## fergusonite YNbO4 (C2/c, No. 15)
HSE06 hybrid DFT results
a-axis lattice constant: 7.042 angstrom
b: 10.97 angstrom
cell parameter along the c axis: 5.070 angstrom
experiment: a = 7.645, b = 10.999, c = 5.317 Å (structure refinement by Weitzel & Schröcke, on the paper's own axes)

## tetragonal dititanium carbide (Ti$_2$C) (No. 141), potassium-on-titanium substitution, sublattice concentration 1/16
DFT (PBEsol) results
a-axis lattice constant: 6.115 angstrom
cell parameter along the c axis: 8.656 angstrom
doped-site bond distance d_avg, averaged over the 3 nearest neighbours: 2.613 angstrom
relative variation of the volume per atom: 3.615 %

## ZnInGeN3 (P21), Si substituting for Ge, 1 in 6
r2SCAN meta-GGA results
a-axis lattice constant: 5.707 angstrom
b: 5.293 angstrom
cell parameter along the c axis: 5.713 angstrom
doped-site bond distance d_avg, averaged over the 4 nearest neighbours: 1.767 angstrom
relative variation of the volume per atom: -1.106 %

## Ga4Al4N7P (Pm), Ge substituting for Al (site 1 of 4), 1 in 8
r2SCAN meta-GGA results
a-axis lattice constant: 5.583 angstrom
b: 3.246 angstrom
cell parameter along the c axis: 10.63 angstrom
doped-site bond distance d_avg, averaged over the 3 nearest neighbours: 2.017 angstrom
relative variation of the volume per atom: 0.865 %

## Ca2Rh3Ni (R-3m)
r2SCAN meta-GGA results
a-axis lattice constant: 5.308 angstrom
cell parameter along the c axis: 12.47 angstrom

## Cu5Si (Cm, No. 8)
r2SCAN meta-GGA results
a-axis lattice constant: 9.300 angstrom
b: 2.617 angstrom
cell parameter along the c axis: 5.942 angstrom

## CrZnSF5 (P1, No. 1)
r2SCAN meta-GGA results
a-axis lattice constant: 6.144 angstrom
b: 6.890 angstrom
cell parameter along the c axis: 7.147 angstrom

## Sc5SeS4 (R-3m, No. 166), point defect Te_Se, 1 in every 4 substituted
r2SCAN meta-GGA results
a-axis lattice constant: 3.730 angstrom
cell parameter along the c axis: 45.92 angstrom
doped-site bond distance d_avg, averaged over the 6 nearest neighbours: 2.907 angstrom
relative variation of the volume per atom: 1.370 %

## Zr5ZnSn3 (P6_3/mcm, No. 193), point defect Ga_Zn, 1 in every 4 substituted
r2SCAN meta-GGA results
a-axis lattice constant: 8.677 angstrom
cell parameter along the c axis: 5.894 angstrom
doped-site bond distance d_avg, averaged over the 8 nearest neighbours: 2.785 angstrom
relative variation of the volume per atom: 0.123 %

## Be3Nb (R-3m, No. 166), point defect W_Nb (16-fold site), 1 in every 12 substituted
r2SCAN meta-GGA results
a-axis lattice constant: 4.546 angstrom
cell parameter along the c axis: 20.98 angstrom
doped-site bond distance d_avg, averaged over the 16 nearest neighbours: 2.665 angstrom
relative variation of the volume per atom: -0.816 %

## Nb2W2S5Se3 (Pm, No. 6), point defect P_S (site 2 of 5), 1 in every 10 substituted
r2SCAN+D3(BJ) results
a-axis lattice constant: 5.744 angstrom
b: 3.312 angstrom
cell parameter along the c axis: 12.44 angstrom
doped-site bond distance d_avg, averaged over the 3 nearest neighbours: 2.408 angstrom
relative variation of the volume per atom: 0.276 %

## Ag2MnSnS4 (I-42m, No. 121)
r2SCAN meta-GGA results
a-axis lattice constant: 5.614 angstrom
cell parameter along the c axis: 11.97 angstrom

## Mg3MoN4 (C2/m, No. 12)
r2SCAN meta-GGA results
a-axis lattice constant: 9.078 angstrom
b: 7.122 angstrom
cell parameter along the c axis: 6.026 angstrom

## NiCo2S4 (I41/amd), Pd substituting for Ni, 1 in 4
r2SCAN meta-GGA results
a-axis lattice constant: 6.612 angstrom
cell parameter along the c axis: 9.367 angstrom
doped-site bond distance d_avg, averaged over the 4 nearest neighbours: 2.289 angstrom
relative variation of the volume per atom: 1.988 %

## tetragonal zircon BiVO4 (I41/amd), H substituting for O, 1 in 24
HSE06 hybrid DFT results
a-axis lattice constant: 7.324 angstrom
cell parameter along the c axis: 6.435 angstrom
average distance from the impurity site to its closest neighbour: 1.715 angstrom
relative variation of the volume per atom: 0.759 %

## Sb2Te5, sheet
DFT (PBEsol) results
a-axis lattice constant: 4.103 angstrom
b: 19.28 angstrom
thickness d from the bottommost to the topmost atom: 4.260 angstrom